Computed values

Pb2SnS3 in Imm2 by PET-OMAD-S (machine-learned potential) -> cell volume per atom 25.1 Å³/atom
copper germanide in Pm-3m by mBEEF -> cell volume per atom 12.4 Å³/atom
beta-lead(IV) oxide, -0.75% uniaxial strain along [100] by HSE -> cell volume per atom 13.8 Å³/atom; vs measured: unstrained PbO2 (P42/mnm): volume 13.88 Å³/atom (diffraction)
Y3Zn in P4/mmm by r²SCAN -> cell volume per atom 28.2 Å³/atom
CdHg2ZnTe4 in P-4m2 by MS-B86bl -> cell volume per atom 33.7 Å³/atom
LaAlSe2 in Pmn2_1 by HSE -> cell volume per atom 24.2 Å³/atom
Ta3Te in Pm-3n by MS-PBEl -> cell volume per atom 18.1 Å³/atom
InGa2AlP4 in P-4m2, +0.5% biaxial strain in the (001) plane by r²SCAN -> cell volume per atom 21.7 Å³/atom
Sn2PtTe6 in P-3m1 by SCAN+rVV10 -> cell volume per atom 28.6 Å³/atom
lanthanum orthoferrite in Imma by BEEF-vdW -> cell volume per atom 12.1 Å³/atom; vs measured: LaFeO3 (Pnma): volume 12.11 Å³/atom (diffraction)
MoAs in P-6m2 by r²SCAN -> cell volume per atom 16.1 Å³/atom
ZrHgS2 in R-3m by PET-OMAD-S (machine-learned potential) -> cell volume per atom 23.6 Å³/atom
Ce2Co2Si3Ge3 in C2 by r2SCAN+rVV10 -> cell volume per atom 16.7 Å³/atom
Zn2SSe in I-42d, -1% biaxial strain in the (110) plane by r2SCAN+D4 -> cell volume per atom 20.6 Å³/atom
Bi12SnO20 in I23, -1.2% uniaxial strain along [111] by GGA-PBEsol -> cell volume per atom 16.0 Å³/atom
Sc2AlN3 in Immm, +2.4% uniaxial strain along [010] by SevenNet-l3i5 (machine-learned potential) -> cell volume per atom 10.8 Å³/atom